When MgHg2ZnTe4 in No. 25 (cell parameters taken from CdHg2ZnTe4) is calculated with MACE-MPA-0 (machine-learned potential) (remark: without LO-TO splitting), the maximum zone-center phonon frequency (no LO-TO splitting) is 221 cm-1. When Be2ZnCdTe4 in No. 7 is calculated with SevenNet-0 (machine-learned potential) (remark: without LO-TO splitting), the maximum zone-center phonon frequency (no LO-TO splitting) is 426 cm-1. When Si2CN4 in No. 41 (-2.4% axial strain in the [100] direction) is calculated with HISS (remark: without LO-TO splitting), the maximum zone-center phonon frequency (no LO-TO splitting) is 2395 cm-1. When Sc2Br4ICl in No. 8 is calculated with vdW-DF3-opt1 (remark: without LO-TO splitting), the maximum zone-center phonon frequency (no LO-TO splitting) is 306 cm-1. We ran DFT (PBEsol) on BaCaCu2Zn2 in No. 164 (remark: without LO-TO splitting) and found that its maximum zone-center phonon frequency (no LO-TO splitting) is 196 cm-1. When Sr2ScTaO6 in No. 87 is calculated with DFT (PBEsol) (remark: without LO-TO splitting), the maximum zone-center phonon frequency (no LO-TO splitting) is 828 cm-1. We ran DFT (PBEsol) on Sn5SSe2Te2 in R3m (on the lattice of Pb5SSe2Te2) (remark: without LO-TO splitting) and found that its maximum zone-center phonon frequency (no LO-TO splitting) is 183 cm-1. We ran r2SCAN meta-GGA on CaAg2In in No. 225 (remark: without LO-TO splitting) and found that its maximum zone-center phonon frequency (no LO-TO splitting) is 197 cm-1. When delafossite copper indium oxide in No. 166 (+2.4% shear deformation between [0001] and [1-100]) is calculated with PBE0 (remark: without LO-TO splitting), the maximum zone-center phonon frequency (no LO-TO splitting) is 677 cm-1. In the lab, unstrained CuInO2 (3-layer polytype, R-3m) shows a highest zone-centre phonon of 678 cm⁻¹ (powder, Raman). When Sc4TiO8 in No. 12 is calculated with r2SCAN meta-GGA (remark: without LO-TO splitting), the maximum zone-center phonon frequency (no LO-TO splitting) is 714 cm-1. We ran DFT (PBEsol) on hcp cadmium in No. 194 (remark: without LO-TO splitting) and found that its maximum zone-center phonon frequency (no LO-TO splitting) is 104 cm-1. We ran DFT (PBEsol) on Mg2SSe in No. 166 (under biaxial strain of +1% in the (0001) plane, other dimensions fixed) (remark: without LO-TO splitting) and found that its maximum zone-center phonon frequency (no LO-TO splitting) is 338 cm-1. We ran DFT (PBEsol) on Ru6ZnSi in No. 123 (remark: without LO-TO splitting) and found that its maximum zone-center phonon frequency (no LO-TO splitting) is 274 cm-1. We ran r2SCAN meta-GGA on InAl6Sb3As4 in No. 12 (remark: without LO-TO splitting) and found that its maximum zone-center phonon frequency (no LO-TO splitting) is 271 cm-1. When AuNiO2 in No. 166 is calculated with WC (remark: without LO-TO splitting), the maximum zone-center phonon frequency (no LO-TO splitting) is 582 cm-1. When Rb2PdSe2 in Immm (on the lattice of Cs2PdSe2) is calculated with DFT (PBEsol) (remark: without LO-TO splitting), the maximum zone-center phonon frequency (no LO-TO splitting) is 226 cm-1. When antiperovskite Co3InN (cell parameters taken from Co3PdN) is calculated with HSE06 hybrid DFT (remark: without LO-TO splitting), the maximum zone-center phonon frequency (no LO-TO splitting) is 571 cm-1. When MgHg4Se2Te3 in R3m is calculated with PET-OMat-S (machine-learned potential) (remark: without LO-TO splitting), the maximum zone-center phonon frequency (no LO-TO splitting) is 249 cm-1. We ran rVV10 on NaVOCl4 in No. 5 (remark: without LO-TO splitting) and found that its maximum zone-center phonon frequency (no LO-TO splitting) is 884 cm-1. When Ba2ZrTiN4 in No. 99 (under biaxial strain of +1.2% in the (001) plane) is calculated with DFT (PBEsol) (remark: without LO-TO splitting), the maximum zone-center phonon frequency (no LO-TO splitting) is 774 cm-1. We ran PET-OMat-S (machine-learned potential) on InGa5AlAs7 in No. 160 (remark: without LO-TO splitting) and found that its maximum zone-center phonon frequency (no LO-TO splitting) is 354 cm-1. When AgAuIn2 in P4/mmm (at 10 GPa) is calculated with DFT (PBEsol) (remark: without LO-TO splitting), the maximum zone-center phonon frequency (no LO-TO splitting) is 199 cm-1. We ran r2SCAN meta-GGA on Rb2HfIBr5 in I4mm (remark: without LO-TO splitting) and found that its maximum zone-center phonon frequency (no LO-TO splitting) is 200 cm-1. We ran r2SCAN meta-GGA on YbMg2Sb2 in No. 164 (remark: without LO-TO splitting) and found that its maximum zone-center phonon frequency (no LO-TO splitting) is 243 cm-1. When GaZn2SbSO5 in P1 is calculated with MACE-MPA-0+D3(BJ) (machine-learned potential) (remark: without LO-TO splitting), the maximum zone-center phonon frequency (no LO-TO splitting) is 646 cm-1. When V3Cu in No. 223 is calculated with DFT (PBEsol) (remark: without LO-TO splitting), the maximum zone-center phonon frequency (no LO-TO splitting) is 290 cm-1. We ran r2SCAN meta-GGA on delafossite silver aluminate in No. 166 (+3% shear deformation between [0001] and [11-20]) (remark: without LO-TO splitting) and found that its maximum zone-center phonon frequency (no LO-TO splitting) is 712 cm-1. When unstrained AgAlO2 (3-layer polytype, R-3m) is measured, the highest zone-centre phonon is 711 cm⁻¹ (powder, Raman). When CsRbLi2Se2 in No. 99 is calculated with r2SCAN+D3(BJ)-ATM (remark: without LO-TO splitting), the maximum zone-center phonon frequency (no LO-TO splitting) is 359 cm-1. We ran DFT (PBEsol) on Mg3Zn2S3Se2 in No. 160 (-2.25% axial strain in the [1-100] direction) (remark: without LO-TO splitting) and found that its maximum zone-center phonon frequency (no LO-TO splitting) is 385 cm-1. We ran r2SCAN meta-GGA on CuAlSTe in No. 9 (under biaxial strain of +2% in the (001) plane) (remark: without LO-TO splitting) and found that its maximum zone-center phonon frequency (no LO-TO splitting) is 404 cm-1. When Zr2SSe2Te in No. 156 is calculated with r2SCAN+rVV10 (remark: without LO-TO splitting), the maximum zone-center phonon frequency (no LO-TO splitting) is 304 cm-1. When In2PbBr2I2 in No. 12 (under biaxial strain of +2.4% in the (100) plane, other dimensions fixed) is calculated with r2SCAN meta-GGA (remark: without LO-TO splitting), the maximum zone-center phonon frequency (no LO-TO splitting) is 110 cm-1.